Computed values

formula & symmetry & functional & calculated energy gap [eV] & observed \\
\hline
AsCuSe & #60 & HSE06 & 0.63 & - \\
AlS & R3m & HSE06 & 2.38 & - \\
Al$_{3}$Ca$_{3}$N$_{5}$ & #2 & DD-RSH-CAM & 4.37 & - \\
Zn2Sn2As3P & C2 & G0W0 with spin-orbit coupling & 0.81 & - \\
CoCs$_{2}$O$_{3}$ & #64 & r2SCAN & 1.39 & - \\
Au$_{8}$Ir & #139 & r2SCAN & 0.00 & - \\
La2NiCoO6 & P21/c & HSE06 & 1.70 & - \\
cubic As$_{4}$O$_{6}$ & - & HSE06 & 5.39 & band gap 4.0 eV (senarmontite type) \\
C$_{4}$La$_{2}$Ru & #72 & r2SCAN & 0.00 & - \\
chalcopyrite P$_{2}$SiZn & #122 & LAK & 2.01 & band gap 2.1 eV (chalcopyrite, earlier experiments on single crystals) \\
KSbZn & #194 & HSE06 & 1.33 & - \\
rhombohedral BaCN$_{2}$ & - & HSE06 & 3.28 & - \\